In experiments on unstrained Al2Se3 (Cc), the volume is 24.63 Å³/atom (diffraction).
Task: estimate the DFT (PBEsol) result for Al2Se3 (dialuminum triselenide) in R3 (biaxially strained by +2.25% in the (0001) plane).
Answer: volume per atom 25.2 Å³/atom

Task: estimate the DFT (PBEsol) result for AlBNAs in Pmm2 (under 8 GPa).
Answer: lattice parameter along the a axis 2.674 Å, lattice constant b 3.535 Å, c 4.879 Å, density ρ 4.562 g cm⁻³, mean nearest-neighbor separation 1.791 Å and minimum first-shell coordination distance d_min of N 1.554 Å

Q: What does DFT (PBEsol) give for AuScO2 in P6_3/mmc (biaxially strained by +1.5% in the (0001) plane) (remark: doubtful)?
A: The mean nearest-neighbor separation is 2.053 Å and the minimum first-shell coordination distance d_min of O is 2.031 Å.

Q: What does PET-OMat-S+D3(BJ) (machine-learned potential) give for Sr2BiAsO6 in I4/m (biaxially strained by -3% in the (001) plane)?
A: The energy relative to the unstrained structure is 19.51 meV/atom and the ⟨σ_∥⟩ (tension positive) is -7.849 GPa.

Q: What does PET-MAD-S 1.6+D3(BJ) (machine-learned potential) give for marcasite ferrous disulfide (under uniaxial strain of +0.8% in the [001] direction)?
A: The energy relative to the unstrained structure is 0.754 meV/atom and the uniaxial stress σ (positive in tension) is 2.236 GPa.

Q: What does HSE06 hybrid DFT give for a freestanding sheet of Sn2SSe3?
A: The calculated bandgap is 1.52 eV.

Q: What does r2SCAN meta-GGA give for Bi2RuFeO6 in R3 (remark: doubtful: the average over energy may be far from the value at the Fermi level itself, and can even change the other way)?
A: The density of states within about 0.2 eV of the Fermi energy is 0.591 states/eV per atom.

Q: What does DFT (PBEsol) give for MgCd2ZnS4 in Cm?
A: The volume per atom is 22.8 Å³/atom.